First-principles data

formula	symmetry	case	expt.	theory	result
orthorhombic LaTaO4	-	under uniaxial strain of +1% in the [010] direction	unstrained LaTaO4 (monoclinic P21/c): electronic permittivity = 4.63 (ceramic, 300 K, infrared reflectivity fit)	DFT-r2SCAN	lowest q = 0 optical phonon frequency ν_opt (minus sign if imaginary) 54.91 cm^-1; ε∞ (isotropic average) 4.682; isotropically averaged refractive index n(λ → ∞) 2.164
Ag1 Ga2 Pt2	P-3m1, no. 164	same cell size and shape as Pt2ZnGa2	-	HISS	lowest q = 0 optical phonon frequency ν_opt (minus sign if imaginary) 89.25 cm^-1
Cr1 Ir1	Pmma, no. 51	-	-	PET-OMAD-S (machine-learned potential)	lowest q = 0 optical phonon frequency ν_opt (minus sign if imaginary) 116.7 cm^-1
PtNi2Si4	R-3m	-	-	MACE-MPA-0 (machine-learned potential)	lowest q = 0 optical phonon frequency ν_opt (minus sign if imaginary) 78.17 cm^-1
Si2 V1	Fddd, no. 70	-1.5% (100) biaxial strain	-	DFT-HSE06	lowest q = 0 optical phonon frequency ν_opt (minus sign if imaginary) 213.6 cm^-1
Al1 Ga4 In2 P7	Imm2, no. 44	-	-	DFT-PBEsol	lowest q = 0 optical phonon frequency ν_opt (minus sign if imaginary) 50.26 cm^-1
O6 Pb1 Sr1 Te1	P312, no. 149	-	-	DFT-r2SCAN	lowest q = 0 optical phonon frequency ν_opt (minus sign if imaginary) 88.39 cm^-1; ε∞ (isotropic average) 3.627; isotropically averaged refractive index n(λ → ∞) 1.905; double refraction (ne − no) -0.266
hexagonal Ga2S3	P61	-2% biaxial strain in the (0001) plane	unstrained Ga2S3 (β, monoclinic, Cc): size of the birefringence = 0.0239 (single crystal); unstrained Ga2S3 (γ, F-43m): electronic permittivity = 5.8 (298 K, infrared reflectivity)	DFT-PBEsol	lowest q = 0 optical phonon frequency ν_opt (minus sign if imaginary) 42.19 cm^-1; ε∞ (isotropic average) 6.514; isotropically averaged refractive index n(λ → ∞) 2.552; double refraction (ne − no) 0.035